First-principles data

lithium metagermanate [Cmc21] by DFT (LDA) => cell volume per atom 10 Å³ per atom; vs experiment: volume 10.66 Å³/atom (diffraction)
La4Cu6MnS10 [P-1] by B3LYP => cell volume per atom 21 Å³ per atom; vs experiment: volume 19.36 Å³/atom (diffraction)
neodymium orthophosphate [P21/c] by DFT-PBE => cell volume per atom 13 Å³ per atom; vs experiment: volume 12.14 Å³/atom (diffraction)
ruthenium oxide [Pa-3] by RPBE => cell volume per atom 10 Å³ per atom; vs experiment: RuO2 (P42/mnm): volume 10.46 Å³/atom (diffraction)